When chalcopyrite MgGeAs2 is calculated with r²SCAN, the mean linear CTE at 300 K is 5.6 ppm/°C, the mean αL (300–1000 K) is 6.2 ppm/°C, the full-QHA average linear expansion coefficient α at 300 K is 5.7 ppm/°C, the mean Gruneisen coefficient γ(300 K) is 0.63, the isochoric temperature derivative of pressure at 300 K is 0.97 MPa/K and the zero-point volume expansion is 0.42 % of volume.
When luzonite-type InGa3P4 (space group P-43m) is calculated with r²SCAN, the mean linear CTE at 300 K is 5.4 ppm/°C, the mean αL (300–1000 K) is 6.2 ppm/°C, the full-QHA average linear expansion coefficient α at 300 K is 5.5 ppm/°C, the mean Gruneisen coefficient γ(300 K) is 0.77, the isochoric temperature derivative of pressure at 300 K is 1.3 MPa/K and the zero-point volume expansion is 0.45 % of volume.
When 3R-MoSeS (space group R3m) is calculated with r2SCAN+rVV10, the mean linear CTE at 300 K is 7.7 ppm/°C, the mean αL (300–1000 K) is 8.2 ppm/°C, the full-QHA average linear expansion coefficient α at 300 K is 8.1 ppm/°C, the mean Gruneisen coefficient γ(300 K) is 0.46, the isochoric temperature derivative of pressure at 300 K is 0.87 MPa/K and the zero-point volume expansion is 0.35 % of volume.
When B2 IrAl is calculated with r²SCAN, the mean linear CTE at 300 K is 7.6 ppm/°C, the mean αL (300–1000 K) is 8.3 ppm/°C, the full-QHA average linear expansion coefficient α at 300 K is 7.9 ppm/°C, the electronic thermal expansion coefficient αel is 0.1 ppm/°C, the mean Gruneisen coefficient γ(300 K) is 2.04 and the isochoric temperature derivative of pressure at 300 K is 5.6 MPa/K.
We ran r²SCAN on tetragonal Co3 Pt5 (space group P4/mmm) and found that its mean linear CTE at 300 K is 11.0 ppm/°C, its mean αL (300–1000 K) is 11.4 ppm/°C, its full-QHA average linear expansion coefficient α at 300 K is 11.9 ppm/°C, its electronic thermal expansion coefficient αel is 0.1 ppm/°C, its mean Gruneisen coefficient γ(300 K) is 2.59 and its isochoric temperature derivative of pressure at 300 K is 7.6 MPa/K.
When hexagonal Al5 Ba4 (space group P63/mmc) is calculated with r²SCAN, the mean linear CTE at 300 K is 17.0 ppm/°C, the full-QHA average linear expansion coefficient α at 300 K is 18.4 ppm/°C, the mean Gruneisen coefficient γ(300 K) is 1.18, the isochoric temperature derivative of pressure at 300 K is 1.5 MPa/K, the zero-point volume expansion is 0.52 % of volume and the volume V at T = 300 K is 32.62 A^3/atom.
We ran r²SCAN on orthorhombic La1 N5 Si3 (space group P212121) and found that its mean linear CTE at 300 K is 4.1 ppm/°C, its mean αL (300–1000 K) is 5.4 ppm/°C, its full-QHA average linear expansion coefficient α at 300 K is 4.1 ppm/°C, its mean Gruneisen coefficient γ(300 K) is 1.00, its isochoric temperature derivative of pressure at 300 K is 2.1 MPa/K and its zero-point volume expansion is 0.67 % of volume.
We ran r2SCAN+U on CoCrO4 (space group Cmcm) and found that its mean linear CTE at 300 K is 9.8 ppm/°C, its mean αL (300–1000 K) is 11.0 ppm/°C, its full-QHA average linear expansion coefficient α at 300 K is 10.2 ppm/°C, its mean Gruneisen coefficient γ(300 K) is 0.83, its isochoric temperature derivative of pressure at 300 K is 2.1 MPa/K and its zero-point volume expansion is 0.73 % of volume.
When Heusler Co2MnSi (space group Fm-3m) is calculated with r²SCAN, the mean linear CTE at 300 K is 8.2 ppm/°C, the mean αL (300–1000 K) is 9.2 ppm/°C, the full-QHA average linear expansion coefficient α at 300 K is 8.6 ppm/°C, the electronic thermal expansion coefficient αel is 0.1 ppm/°C, the mean Gruneisen coefficient γ(300 K) is 1.71 and the isochoric temperature derivative of pressure at 300 K is 5.7 MPa/K.
We ran r2SCAN+rVV10 on Sb4Te3 (space group R-3m) and found that its mean linear CTE at 300 K is 15.2 ppm/°C, its full-QHA average linear expansion coefficient α at 300 K is 18.7 ppm/°C, its electronic thermal expansion coefficient αel is -0.1 ppm/°C, its mean Gruneisen coefficient γ(300 K) is 1.10, its isochoric temperature derivative of pressure at 300 K is 1.4 MPa/K and its zero-point volume expansion is 0.24 % of volume.
We ran r²SCAN on AlB2-type HfB2 (space group P6/mmm) and found that its mean linear CTE at 300 K is 5.0 ppm/°C, its mean αL (300–1000 K) is 6.6 ppm/°C, its full-QHA average linear expansion coefficient α at 300 K is 5.1 ppm/°C, its mean Gruneisen coefficient γ(300 K) is 1.38, its isochoric temperature derivative of pressure at 300 K is 3.7 MPa/K and its zero-point volume expansion is 0.75 % of volume. In the lab, it shows a linear thermal expansion coefficient of 5.3 10⁻⁶/K (C32).
When M-type LuTaO4 (space group C2/c) is calculated with r²SCAN, the mean linear CTE at 300 K is 7.4 ppm/°C, the mean αL (300–1000 K) is 8.5 ppm/°C, the full-QHA average linear expansion coefficient α at 300 K is 7.9 ppm/°C, the mean Gruneisen coefficient γ(300 K) is 1.41, the isochoric temperature derivative of pressure at 300 K is 3.7 MPa/K and the zero-point volume expansion is 0.59 % of volume.
When cubic Se7 Te1 Zn8 (space group F-43m) is calculated with r²SCAN, the mean linear CTE at 300 K is 8.3 ppm/°C, the mean αL (300–1000 K) is 8.8 ppm/°C, the full-QHA average linear expansion coefficient α at 300 K is 8.6 ppm/°C, the mean Gruneisen coefficient γ(300 K) is 0.92, the isochoric temperature derivative of pressure at 300 K is 1.5 MPa/K and the zero-point volume expansion is 0.40 % of volume.
We ran r2SCAN+rVV10 on 2H-MoSe2 and found that its mean linear CTE at 300 K is 8.0 ppm/°C, its mean αL (300–1000 K) is 8.4 ppm/°C, its full-QHA average linear expansion coefficient α at 300 K is 8.5 ppm/°C, its mean Gruneisen coefficient γ(300 K) is 0.49, its isochoric temperature derivative of pressure at 300 K is 0.90 MPa/K and its zero-point volume expansion is 0.29 % of volume. As measured, it has a linear thermal expansion coefficient of 7.2 10⁻⁶/K (in the basal plane, 293 to 1073 K, X-ray diffraction).
When monoclinic Ni3 Pt1 Si4 (space group P21/m) is calculated with r²SCAN, the mean linear CTE at 300 K is 9.4 ppm/°C, the mean αL (300–1000 K) is 10.3 ppm/°C, the full-QHA average linear expansion coefficient α at 300 K is 9.8 ppm/°C, the electronic thermal expansion coefficient αel is 0.1 ppm/°C, the mean Gruneisen coefficient γ(300 K) is 1.73 and the isochoric temperature derivative of pressure at 300 K is 5.0 MPa/K.
When tetragonal Al2 Mn1 Te4 (space group I-42m) is calculated with r2SCAN+rVV10, the mean linear CTE at 300 K is 7.5 ppm/°C, the mean αL (300–1000 K) is 7.9 ppm/°C, the full-QHA average linear expansion coefficient α at 300 K is 7.7 ppm/°C, the mean Gruneisen coefficient γ(300 K) is 0.61, the isochoric temperature derivative of pressure at 300 K is 0.76 MPa/K and the zero-point volume expansion is 0.34 % of volume.